Calculated properties

Ta2Nb4As3P3 (Cm, no. 8) / DFT (PBEsol) / density of states within about 0.4 eV of the Fermi level: 0.248 states/eV per atom
Sr2CaPt7Al2 (R-3m, no. 166), substitutional Pb on the Al site (PbAl), 25% Pb / hybrid DFT (HSE06) / density of states within about 0.4 eV of the Fermi level: 0.296 states/eV per atom
YInSn (P3m1, no. 156) / vdW-DF-cx / density of states within about 0.2 eV of the Fermi level: 0.171 states/eV per atom / mean Fermi velocity: 4.647 10⁵ m/s
C40 CrSi2 (P6222), Sn substituting for Cr, 1 in 9 / DFT (PBEsol) / substitution energy: 7.1 eV
SrYF5 (C2/c), Cl substituting for F (2-fold site), 1 in 20 / DD-r2SCANH / calculated widest gap near the Fermi level: 10.91 eV / calculated gap between filled and empty levels: 10.91 eV
Ba2CaAl2As4 (P-1) / hybrid DFT (HSE06) / calculated widest gap near the Fermi level: 0.871 eV / calculated gap between filled and empty levels: 0.871 eV
InGaB2As3Sb (P1, no. 1) / r2SCAN+D3(BJ) (remark: doubtful: it includes the strain energy of another functional's geometry) / energy of mixing from In2B2As3Sb and Ga2B2As3Sb in the Cm structure: 15.81 meV/atom
BaAu2InSn(110) (P4/nmm, no. 129), 7.3 Å film / DFT (PBEsol) / calculated band gap: 0.0 eV
Si2Te (Cmcm), sheet, 2 layers / rVV10 / density of states within about 0.2 eV of the Fermi level: 0.151 states/eV per atom
tetragonal cerium dicarbide / DFT-LDA (remark: doubtful: the average over energy may be far from the value at the Fermi level itself, and can even change the other way) / density of states within about 0.2 eV of the Fermi level: 1.868 states/eV per atom
MoRu2 (P6_3/mmc, no. 194) / rMS-RPBEl / density of states within about 0.2 eV of the Fermi level: 0.916 states/eV per atom
Ca3MnNiO6 (R-3c, no. 167) / PBEsol+SOC (remark: not the ground state) / largest spin moment on one atom: 2.602 μB / largest orbital moment on one atom, in size: 0.123 μB [measured: ordered moment = 2.2 μB (for Mn, neutron powder diffraction)]
HfPt2O6(10-10) (P-31m, no. 162), 13.5 Å film / vdW-DF3-opt2 (remark: doubtful: it includes the strain energy of another functional's geometry) / surface energy: 2.6 J/m2
perovskite cadmium metastannate(100), 5.6 Å film / MACE-MPA-0+D3(BJ) (machine-learned potential) / surface energy: 1.3 J/m2
zinc-blende MgSe (F-43m), Nb substituting for Mg, 1 in 27 / r2SCAN+rVV10 (remark: doubtful: it includes the strain energy of another functional's geometry) / substitution energy: 4.0 eV
SnSiGe2 (R3m) / DFT (PBEsol) / lattice constant a: 4.123 Å / lattice constant c: 40.51 Å